{"formula": "Ga1 Y1 Zn1", "sg": "Imm2", "xc": "r2SCAN", "density of electronic states g(E) within roughly 0.2 eV on either side of the Fermi level [states/eV per atom]": 0.568}
{"formula": "cyclohexasulfur (S)", "case": "at 0.5 GPa", "experiment": "S (R-3) at ambient pressure: highest zone-centre phonon 471 cm⁻¹ (183 K, Raman)", "xc": "PET-OMAD-S+D3(BJ) (machine-learned potential)", "remark": "without LO-TO splitting", "top zone-centre optical mode [cm^-1]": 445}
{"formula": "C1 Cl6 Sr6 Te1", "sg": "P4/mmm", "xc": "WC", "volume [Å^3/atom]": 30.5}
{"formula": "Ruddlesden-Popper Sr2MoO4", "case": "+3.6% shear strain between [110] and [001]", "experiment": "unstrained Sr2MoO4 (I4/mmm): band gap 0 eV (a metal, no gap)", "xc": "HSE06", "calculated bandgap energy [eV]": 0.00}